{"compound": "Ti8Al4CN3", "space_group": "#10", "system": "(001) in-plane biaxial strain of +1%", "method": "GGA-PBE", "cell length a [Å]": 5.274, "cell parameter along the b axis [Å]": 3.045, "c-axis length [Å]": 13.58, "mass density [g/cm3]": 4.148, "mean nearest-neighbour (NN) spacing [Å]": 2.284, "shortest N nearest-neighbour distance [Å]": 2.095}
{"compound": "KScSTe", "space_group": "R3m", "method": "GGA-PBE", "cell length a [Å]": 4.055, "c-axis length [Å]": 23.44, "mass density [g/cm3]": 3.638, "mean nearest-neighbour (NN) spacing [Å]": 2.871, "shortest S nearest-neighbour distance [Å]": 2.671, "longest S–X distance (X = first-shell neighbor) [Å]": 2.671}
{"compound": "Sr2HfNbO6", "space_group": "#123", "system": "under 9 GPa", "method": "r²SCAN", "cell length a [Å]": 4.015, "c-axis length [Å]": 8.044, "mass density [g/cm3]": 6.947, "mean nearest-neighbour (NN) spacing [Å]": 2.166}
{"compound": "TaNbRu2", "space_group": "#99", "system": "under 8 GPa", "method": "GGA-PBEsol", "cell length a [Å]": 2.999, "c-axis length [Å]": 26.86, "mass density [g/cm3]": 13.08, "mean nearest-neighbour (NN) spacing [Å]": 2.668, "shortest Ta nearest-neighbour distance [Å]": 2.625, "longest Ta–X distance (X = first-shell neighbor) [Å]": 3.363}
{"compound": "gamma-germanium nitride", "space_group": "#227", "method": "GGA-PBEsol", "cell length a [Å]": 8.230, "mass density [g/cm3]": 6.529, "mean nearest-neighbour (NN) spacing [Å]": 1.924, "measured": "a = 8.213 Å (γ, spinel), density 6.57 g/cm³ (γ, spinel)"}
{"compound": "Ga5AlN6", "space_group": "P3m1", "method": "GGA-PBEsol", "cell length a [Å]": 3.170, "c-axis length [Å]": 15.46, "mass density [g/cm3]": 5.673, "mean nearest-neighbour (NN) spacing [Å]": 1.931}
{"compound": "sinoite (disilicon dinitride oxide)", "system": "(001) in-plane biaxial strain of -2.4%", "method": "GGA-PBEsol", "cell length a [Å]": 8.716, "cell parameter along the b axis [Å]": 5.388, "c-axis length [Å]": 4.888, "mass density [g/cm3]": 2.899, "mean nearest-neighbour (NN) spacing [Å]": 1.663, "shortest O nearest-neighbour distance [Å]": 1.625, "measured": "Si2N2O (Cmc21): a = 8.871, b = 5.491, c = 4.85 Å (diffraction, on the paper's own axes); unstrained Si2N2O (sinoite, Cmc21): density 2.84 g/cm³ (calculated from X-ray cell)"}
{"compound": "Co5Ag6Cu", "space_group": "#156", "method": "GGA-PBE", "cell length a [Å]": 2.744, "c-axis length [Å]": 26.89, "mass density [g/cm3]": 9.520, "mean nearest-neighbour (NN) spacing [Å]": 2.627}
{"compound": "Hg3CdS2Te2", "space_group": "#123", "system": "under 1.5 GPa", "method": "GGA-PBE", "cell length a [Å]": 4.134, "c-axis length [Å]": 11.68, "mass density [g/cm3]": 8.598, "mean nearest-neighbour (NN) spacing [Å]": 2.850, "shortest S nearest-neighbour distance [Å]": 2.753, "longest S–X distance (X = first-shell neighbor) [Å]": 3.088}
{"compound": "Mo3ReS8", "space_group": "#187", "system": "(0001) in-plane biaxial strain of -1.2%", "method": "r2SCAN+D3(BJ)", "cell length a [Å]": 3.141, "c-axis length [Å]": 24.59, "mass density [g/cm3]": 5.773, "mean nearest-neighbour (NN) spacing [Å]": 2.393, "shortest Re nearest-neighbour distance [Å]": 2.388, "longest Re–X distance (X = first-shell neighbor) [Å]": 2.388}
{"compound": "K2Li8TaNbO10", "space_group": "#1", "system": "(010) in-plane biaxial strain of +1.6%", "method": "LDA", "cell length a [Å]": 5.788, "cell parameter along the b axis [Å]": 5.776, "c-axis length [Å]": 8.139, "mass density [g/cm3]": 4.077, "mean nearest-neighbour (NN) spacing [Å]": 1.961, "shortest Ta nearest-neighbour distance [Å]": 1.878}
{"compound": "ErMn6Si3P", "space_group": "#187", "method": "GGA-PBE", "cell length a [Å]": 6.914, "c-axis length [Å]": 3.526}
{"compound": "RbK2CrF7", "space_group": "#127", "method": "PBE+U", "cell length a [Å]": 8.119, "c-axis length [Å]": 5.721}
{"compound": "Mg4Ni3", "space_group": "#12", "system": "(001) in-plane biaxial strain of -1.5%", "method": "GGA-PBEsol", "cell length a [Å]": 9.704, "cell parameter along the b axis [Å]": 4.146, "c-axis length [Å]": 5.998, "mass density [g/cm3]": 4.137, "mean nearest-neighbour (NN) spacing [Å]": 2.464, "shortest Ni nearest-neighbour distance [Å]": 2.331}
{"compound": "MgTi11Si8", "space_group": "#83", "system": "(001) in-plane biaxial strain of +1.6%", "method": "GGA-PBE", "cell length a [Å]": 6.816, "c-axis length [Å]": 6.748, "mass density [g/cm3]": 4.108, "mean nearest-neighbour (NN) spacing [Å]": 2.533, "shortest Si nearest-neighbour distance [Å]": 2.398, "longest Si–X distance (X = first-shell neighbor) [Å]": 2.736}
{"compound": "SnGeSi6", "space_group": "#111", "method": "GGA-PBEsol", "cell length a [Å]": 5.595, "c-axis length [Å]": 5.601, "mass density [g/cm3]": 3.408, "mean nearest-neighbour (NN) spacing [Å]": 2.402, "shortest Si nearest-neighbour distance [Å]": 2.378, "longest Si–X distance (X = first-shell neighbor) [Å]": 2.529}
{"compound": "NiCu3", "space_group": "#139", "method": "GGA-PBE", "cell length a [Å]": 3.625, "c-axis length [Å]": 7.090, "mass density [g/cm3]": 8.887, "mean nearest-neighbour (NN) spacing [Å]": 2.535}
{"compound": "body-centered cubic sodium", "method": "GGA-PBEsol", "cell length a [Å]": 4.173, "mass density [g/cm3]": 1.051, "mean nearest-neighbour (NN) spacing [Å]": 3.614, "measured": "a = 4.291 Å (bcc, 293 K), density 0.971 g/cm³ (cubic, 298 K)"}
{"compound": "TiPtIr2Si4", "space_group": "#6", "system": "uniaxial strain ∥ [001]: -3%", "method": "GGA-PBEsol", "cell length a [Å]": 5.442, "cell parameter along the b axis [Å]": 3.637, "c-axis length [Å]": 5.928, "mass density [g/cm3]": 10.47, "mean nearest-neighbour (NN) spacing [Å]": 2.420, "shortest Ir nearest-neighbour distance [Å]": 2.358}
{"compound": "InBP2", "space_group": "#115", "system": "(001) in-plane biaxial strain of +2%", "method": "GGA-PBE", "cell length a [Å]": 3.666, "c-axis length [Å]": 5.515, "mass density [g/cm3]": 4.201, "mean nearest-neighbour (NN) spacing [Å]": 2.210, "shortest In nearest-neighbour distance [Å]": 2.508, "longest In–X distance (X = first-shell neighbor) [Å]": 2.508}
{"compound": "Mg4ZrTiO8", "space_group": "#12", "method": "GGA-PBEsol", "cell length a [Å]": 10.50, "cell parameter along the b axis [Å]": 5.991, "c-axis length [Å]": 6.133, "mass density [g/cm3]": 3.844, "mean nearest-neighbour (NN) spacing [Å]": 1.988, "interaxial angle β in the conventional cell [°]": 125.3}
{"compound": "Ti3Al5", "space_group": "#47", "method": "GGA-PBEsol", "cell length a [Å]": 3.885, "cell parameter along the b axis [Å]": 3.999, "c-axis length [Å]": 8.057, "mass density [g/cm3]": 3.695, "mean nearest-neighbour (NN) spacing [Å]": 2.742}
{"compound": "Sn5Si3", "space_group": "#8", "method": "r²SCAN", "cell length a [Å]": 16.14, "cell parameter along the b axis [Å]": 4.327, "c-axis length [Å]": 7.508, "mass density [g/cm3]": 4.842, "mean nearest-neighbour (NN) spacing [Å]": 2.631, "interaxial angle β in the conventional cell [°]": 117.6}
{"compound": "Pb3SnSe4", "space_group": "P4/mmm", "method": "GGA-PBE", "cell length a [Å]": 4.363, "c-axis length [Å]": 12.39, "mass density [g/cm3]": 7.436, "mean nearest-neighbour (NN) spacing [Å]": 3.071}